First-principles data

K<sub>6</sub>MnO<sub>4</sub> (#186), spins ferromagnetic; vdW-DF-C09 (remark: doubtful: it includes the strain energy of another functional's geometry); enthalpy of formation: -1.45 eV per atom
MgCdZn<sub>2</sub>Se<sub>4</sub> (#6); DFT (PBEsol); mean bond length between the Se site and its 4 nearest neighbours: 2.525 Å
SrMn<sub>2</sub>As<sub>2</sub> (#164), spins ferromagnetic; DFT-LDA; DOS within ~0.4 eV of E<sub>F</sub>: 0.769 states/eV per atom; spin polarisation near the Fermi level: 9.25 %; maximum site-projected spin moment: 1.865 μB [experimental value: SrMn2As2 (trigonal CaAl2Si2-type, P-3m1): ordered moment = 3.6 μB (for Mn, neutron diffraction)]
Cs<sub>4</sub>HfTiCl<sub>12</sub> (#166), at 8 GPa; DFT (PBEsol); (V − V<sub>0</sub>)/V<sub>0</sub>: -23.66 %
CaMg<sub>2</sub>As<sub>2</sub> (#164), +0.8% biaxial strain in the (0001) plane; DFT (PBEsol); E<sub>strain</sub>: 1.097 meV per atom; direction-averaged in-plane stress σ<sub>ip</sub> (positive for tension): 0.977 GPa
Mo<sub>2</sub>SSe<sub>2</sub>Te (#156); DFT-LDA; calculated lowest direct bandgap: 1.354 eV
SnSi<sub>5</sub> (#11), -1% biaxial strain in the (001) plane; r2SCAN meta-GGA; calculated lowest direct bandgap: 0.394 eV
In2B2P3As (Pm); DFT (PBE) (remark: doubtful: it includes the strain energy of another functional's geometry); enthalpy of formation: 0.22 eV per atom
strontium chloride (#58); WC; lowest optical phonon frequency at Γ (imaginary shown as negative): 13.66 cm^-1
Ni<sub>2</sub>Cu<sub>3</sub> (#12), +1.5% biaxial strain in the (100) plane, other dimensions held; PET-MAD-S 1.6 (machine-learned potential); E<sub>strain</sub>: 5.850 meV per atom; direction-averaged in-plane stress σ<sub>ip</sub> (positive for tension): 5.467 GPa
In<sub>3</sub>AlP<sub>2</sub>As<sub>2</sub> (#160); PET-MAD-S 1.6 (machine-learned potential); enthalpy of formation: -0.42 eV per atom
matlockite (PbFCl); revPBE+D3(BJ); K<sub>0</sub>: 53 GPa
Ti5TaC4 (P3m1); r²SCAN+rVV10; DOS within ~0.2 eV of E<sub>F</sub>: 0.332 states/eV per atom; spin polarisation near the Fermi level: 17.43 %; maximum site-projected spin moment: 0.413 μB
Ti2P2As3I3 (Cm), +1.5% uniaxial strain along [010]; PBE+D3(BJ); a-axis lattice constant: 6.889 Å; cell length b: 11.27 Å; cell parameter along the c axis: 6.549 Å; calculated density: 5.192 g/cm3; mean distance to the closest neighbouring atom: 2.445 Å; shortest As–neighbor distance in the first coordination shell: 2.245 Å
ordered W<sub>0.25</sub>Mo<sub>0.75</sub>S<sub>2</sub> (#44); rSCAN; calculated lowest direct bandgap: 1.627 eV
ZrCoBi (F-43m), -1% uniaxial strain along [001]; MACE-MPA-0 (machine-learned potential); E<sub>strain</sub>: 1.391 meV per atom; uniaxial tensile stress (negative in compression): -2.252 GPa